DFT results

Pt10InSn (C2/m)
functional: PET-MAD-S 1.6 (machine-learned potential)
volume: 16 Å³/atom

Cd$_{2}$SnSiBi$_{4}$ (I$\bar{4}$2m, no. 121)
functional: PBEsol
volume: 35 Å³/atom

C15 CaAl$_{2}$ (Fd$\bar{3}$m, no. 227)
functional: LDA
volume: 20 Å³/atom
expt.: volume = 21.49 Å³/atom (diffraction)

Sn3Ge7 (R3m)
functional: GFN1-xTB (tight binding)
volume: 27 Å³/atom

VZn$_{3}$ (Fmmm, no. 69)
functional: r2SCAN
volume: 14 Å³/atom
expt.: VZn3 (Pm-3m): volume = 14.24 Å³/atom (diffraction)

pyrite-type lead dioxide
functional: PET-MAD-S 1.6+D3(BJ) (machine-learned potential)
volume: 13 Å³/atom
expt.: PbO2 (P42/mnm): volume = 13.88 Å³/atom (diffraction)

PbCd$_{3}$Se$_{4}$ (Cm, no. 8)
functional: PET-OMAD-S (machine-learned potential)
volume: 28 Å³/atom

Ti$_{3}$InN (Pmmm, no. 47)
functional: r2SCAN
volume: 15 Å³/atom

BaPd$_{2}$Au (R$\bar{3}$m, no. 166)
functional: BEEF-vdW
volume: 26 Å³/atom

CN (Pnnm, no. 58), +2.4% (010) biaxial strain
functional: PBEsol
volume: 6 Å³/atom

HfCo$_{2}$In (Fm$\bar{3}$m, no. 225)
functional: MS2
volume: 15 Å³/atom

Cd$_{2}$SeTe (I$\bar{4}$2d, no. 122)
functional: SevenNet-0+D3(BJ) (machine-learned potential)
volume: 32 Å³/atom

Ti$_{4}$Ni$_{4}$In$_{2}$BiSb (I$\bar{4}$, no. 82), -1% (001) biaxial strain
functional: HSE06
volume: 17 Å³/atom

Rb$_{2}$PdCd$_{2}$Cl$_{8}$ (C2/m, no. 12)
functional: r2SCAN
volume: 27 Å³/atom

AuNiSb$_{2}$ (P$\bar{3}$m1, no. 164)
functional: vdW-DF3-opt2
volume: 21 Å³/atom

CaMg$_{2}$PAs (Cm, no. 8)
functional: rev-vdW-DF2
volume: 22 Å³/atom

AgTaCu2 (P-6m2)
functional: PET-OMAD-S (machine-learned potential)
volume: 15 Å³/atom

lead telluride (PbTe) (P6$_{3}$/mmc, no. 194)
functional: PET-OMat-S (machine-learned potential)
volume: 36 Å³/atom
expt.: PbTe (Fm-3m): volume = 33.73 Å³/atom (diffraction)

AgBiO$_{2}$ (C2/m, no. 12)
functional: r²SCAN+rVV10
volume: 18 Å³/atom

BaPtSn (P$\bar{6}$m2, no. 187)
functional: PBEsol
volume: 29 Å³/atom

SrVZnF6 (P312)
functional: WC
volume: 14 Å³/atom

HfPb$_{2}$GeO$_{8}$ (Pmmm, no. 47)
functional: AM05
volume: 13 Å³/atom

WTiSi$_{3}$C$_{5}$ (P3m1, no. 156)
functional: SCAN+rVV10
volume: 11 Å³/atom

Ti$_{7}$Ge (Pm$\bar{3}$, no. 200)
functional: PBEsol
volume: 16 Å³/atom